Formula & Space group & Case & observed & Method & Remark & net spin moment [μB per atom] \\
\hline
Fe-Co-Ni compound Fe$_3$Co$_2$Ni & P4/mmm & - & - & LDA & - & 1.95 \\
hexagonal GdH$_3$O$_3$ & - & (0001)-plane biaxial strain: +0.5% & unstrained GdH3O3 (P63/m): saturation moment per atom 0.9986 μB (powder, in a saturating field, 2 K, SQUID magnetisation) & GGA-PBE & - & 1.00 \\
titanium bismuth iron oxide (TiBi$_2$FeO$_6$) & C2/m & - & - & SCAN & doubtful & 0.42 \\
full-Heusler SnMnRh$_2$ & - & - & saturation moment per atom 0.775 μB (L21, spontaneous magnetisation at 4.2 or 5 K) & LDA & - & 1.14 \\
NaVO2 & C2/m & on the lattice of NaCrO2 & - & AM05 & - & 0.00 \\
CaCu5-type Co$_5$La & - & ε = +1% along [1$\bar{1}$00], all other strain components zero & unstrained Co5La (CaCu5 type, P6/mmm): saturation moment per atom 1.18 μB & GGA-PBEsol & - & 1.14 \\
fcc Co & - & - & saturation moment per atom 1.7 μB (fcc, approximate value) & rSCAN & - & 1.83 \\
iron cobalt boride (FeCoB) & Ima2 & (001)-plane biaxial strain: +1.5% & - & LDA & - & 0.92 \\
Ti-Nb-Fe compound TiNbFe$_4$ & F$\bar{4}$3m & fixed ZrNbFe$_4$ cell & - & GGA-PBE & doubtful & 0.97 \\
titanium vanadium niobium oxide (TiV$_2$NbO$_8$) & Cmm2 & sheared by +3.38% between the [001] and [100] axes & - & GGA-PBE & - & 0.25 \\
Ba3CoRuO6 & C2/c & - & - & PBE+U & - & 0.46 \\
barium iron hafnium oxide (BaFe$_2$HfO$_6$) & P4/mmm & - & - & revPBE & doubtful & 0.55 \\